DFT results

Compound; Space group; Case; Functional; Remark; Result; observed
rhombohedral Na2SbNbO6; R-3; -; vdW-DF-C09; -; E_f -2.25 eV/atom; -
Hf3Si3N8; R3; -; DFT-PBE; -; "Hill shear modulus 58.38 GPa; isotropic Young's modulus in the Voigt–Reuss–Hill (VRH) scheme 155.6 GPa; elastic stiffness coefficient c11 205.7 GPa; elastic stiffness coefficient c12 119.0 GPa; elastic stiffness coefficient c13 99.85 GPa"; -
Cs2TaNbO6; P4/mmm; -; DFT-PBE; doubtful; hole effective mass m_h* harmonically averaged over directions 0.594 m0; -
orthorhombic PdNi3; Cmmm; -; DFT-PBEsol; -; "cell length a 5.070 Å; b 7.086 Å; c-axis lattice parameter 2.578 Å; volumetric mass density 10.13 g cm⁻³; average nearest-neighbor distance 2.531 Å"; -
orthorhombic Ba2FeSnO6; Pmmm; -; DFT-r2SCAN; -; calculated energy band gap 0.00 eV; -
orthorhombic BeZnO2; Pmn21; -2% biaxial strain in the (001) plane; DFT-PBE; -; "cell length a 2.878 Å; b 5.294 Å; c-axis lattice parameter 4.803 Å; volumetric mass density 4.828 g cm⁻³; average nearest-neighbor distance 1.719 Å; shortest Be nearest-neighbour distance 1.600 Å"; -
hexagonal GaInO3; P63/mmc; -; DFT-PBE; -; V/N 12.0 Å³/atom; volume = 11.42 Å³/atom (diffraction)
trigonal ordered Hg0.25Zn0.75S; P3m1; +2.25% shear strain between [1-100] and [11-20]; PET-OMat-S (machine-learned potential); -; "strain energy E_s 0.850 meV per atom; shear stress 0.567 GPa"; -
CoNiSi4; C2/m; +0.75% biaxial strain in the (001) plane; DFT-PBEsol; -; "electronic density of states near the Fermi level (within about 0.4 eV) 0.186 states/eV per atom; strain energy E_s 1.205 meV per atom; average in-plane stress (σ_xx + σ_yy)/2 (tensile > 0) 1.999 GPa"; -
B2 CoGa; Pm-3m; -; DFT-r2SCAN; -; "electronic density of states near the Fermi level (within about 0.2 eV) 0.529 states/eV per atom; Fermi-surface average of v_F 2.797 10⁵ m/s"; -
MgZn4O5; C2/m; -0.5% biaxial strain in the (001) plane; DFT-r2SCAN; -; V/N 9.6 Å³/atom; -
Hf3ZrCN3; R3m; -0.5% uniaxial strain along [0001]; DFT (LDA); -; calculated energy band gap 0.00 eV; -
rhombohedral ordered SnS0.5Se0.5; R-3m; -1% biaxial strain in the (11-20) plane; DFT-PBEsol; -; lowest zone-center optical phonon frequency (negative if imaginary) 32.48 cm-1; -
rhombohedral RbO3Cl; R3m; -; DFT-PBE; -; V/N 19.6 Å³/atom; volume = 17.51 Å³/atom (diffraction)
cubic Cs4MgCo3F12; Im-3m; -; PBE+U; -; V/N 15.6 Å³/atom; -
α-CsCl; Pm-3m; -; HSE06@PBE; -; calculated energy band gap 6.28 eV; band gap = 8.3 eV
rhombohedral CoNiTi2O6; R3; -; DFT-PBE; -; V/N 10.3 Å³/atom; -
Pt7FeNi8; Fmmm; -; revPBE; -; "electronic density of states near the Fermi level (within about 0.4 eV) 1.295 states/eV per atom; spin polarization near the Fermi level -43.07 %; maximum spin magnetic moment on a single atom 3.076 Bohr magnetons"; -
rhombohedral Mn2NiCdSb2; R3m; -; MACE-MPA-0 (machine-learned potential); without LO-TO splitting; ω_max(Γ) 246 cm-1; -
tetragonal PbZrO3; P4mm; -2.25% biaxial strain in the (001) plane; PET-MAD-S 1.6 (machine-learned potential); -; lowest zone-center optical phonon frequency (negative if imaginary) -37.40 cm-1; -
orthorhombic IrNi5Cu2Al8; Cmmm; -; SevenNet-l3i5 (machine-learned potential); -; compression modulus 157 GPa; -
orthorhombic SnSeS; Imma; -; DFT-PBEsol; -; "cell length a 7.394 Å; b 7.633 Å; c-axis lattice parameter 10.53 Å; volumetric mass density 5.133 g cm⁻³; average nearest-neighbor distance 2.624 Å"; -
monoclinic InCu7O4; P2/m; +3% uniaxial strain along [001], other dimensions held; SevenNet-0+D3(BJ) (machine-learned potential); doubtful: it relaxed to a cell whose proportions differ from the given one's by over 8%; "strain energy E_s 6.861 meV per atom; applied uniaxial stress (σ > 0 for tension) 5.331 GPa"; -
tetragonal Ti2CO2; I-4m2; at 2 GPa; DFT (LDA); doubtful: it relaxed to a cell whose proportions differ from the given one's by over 8%; V/N 11.5 Å³/atom; -
orthorhombic Sr2HfZrO6; Amm2; -; MACE-MPA-0 (machine-learned potential); -; E_f -3.44 eV/atom; -
orthorhombic MoVSe4; Cmmm; -; vdW-DF; -; calculated energy band gap 0.00 eV; -
SnPtS2Se2; -; free-standing 2D crystal; PBE0@PBE; -; calculated energy band gap 2.30 eV; -
cubic La3V4Ir4; I-43m; -; DFT-PBE; -; cell length a 7.732 Å; -
MgNiFe4O8; R3m; -1.6% biaxial strain in the (0001) plane; DFT-r2SCAN; not the ground state; "maximum spin magnetic moment on a single atom 4.148 Bohr magnetons; average in-plane stress (σ_xx + σ_yy)/2 (tensile > 0) -5.292 GPa"; -
orthorhombic K2La2Sb2O; Imm2; -; DFT-PBE; -; V/N 31.0 Å³/atom; -
Mn2ZrTiO6; R3; +1.5% biaxial strain in the (0001) plane, other dimensions held; DFT-PBE; -; calculated E_g (direct) 1.471 eV; -
α-ThSi2-type CaSi2; -; -; PET-MAD-S 1.6 (machine-learned potential); -; E − E(R-3m) 11.41 meV per atom; -